Ge2Si3C3Sn2 [R3m] by PET-MAD-S 1.6 (machine-learned potential) → heat of formation 0.46 eV/atom
rutile titanium(IV) oxide [P4_2/mnm] by DFT-PBEsol (remark: doubtful: it includes the strain energy of another functional's geometry) → heat of formation -3.08 eV/atom; vs experiment: formation enthalpy = -225.7 kcal/mol, or -3.262 eV/atom (rutile)
PdPtTe2 [R3m] by revPBE (remark: doubtful: it includes the strain energy of another functional's geometry) → heat of formation -0.27 eV/atom
RuCoNi [P21/m] by vdW-DF (remark: doubtful: it includes the strain energy of another functional's geometry) → heat of formation 0.19 eV/atom
SnSiGe2 [P3m1] by DFT-PBE (remark: doubtful: it includes the strain energy of another functional's geometry) → heat of formation 0.12 eV/atom
Nb5S8 [C2/m] by DFT (LDA) (remark: doubtful: it includes the strain energy of another functional's geometry) → heat of formation -1.44 eV/atom
CdZnO2 [Cmmm] by DFT-PBE (remark: doubtful: it includes the strain energy of another functional's geometry) → heat of formation -1.16 eV/atom
Li2Ag2SO [Immm] by DFT-PBEsol (remark: doubtful: it includes the strain energy of another functional's geometry) → heat of formation -0.82 eV/atom
Ga4AlSb5 [R3m] by DFT-PBE (remark: doubtful: it includes the strain energy of another functional's geometry) → heat of formation -0.15 eV/atom
In4TeSeS2 [P3m1] by r2SCAN+D3(BJ)-ATM → heat of formation -0.62 eV/atom
TaWGe2Si2 [Amm2] by DFT-PBEsol → heat of formation -0.29 eV/atom
Zn5S3SeTe [Imm2] by DFT-r2SCAN → heat of formation -0.84 eV/atom
Mg6SiSn2 [Immm] by PET-MAD-S 1.6 (machine-learned potential) → heat of formation -0.23 eV/atom
B33 ZrNi by PW91 → heat of formation -0.49 eV/atom; vs experiment: formation enthalpy = -101 kJ/mol (298 K, direct synthesis calorimetry)
TiW3 [C2/m] by PET-OMAD-S (machine-learned potential) → heat of formation -0.07 eV/atom
β-Ag2Te [P21/c] by DFT-r2SCAN (remark: doubtful: it includes the strain energy of another functional's geometry) → heat of formation -0.08 eV/atom; vs experiment: formation enthalpy = -36 kJ/mol (monoclinic, 298 K)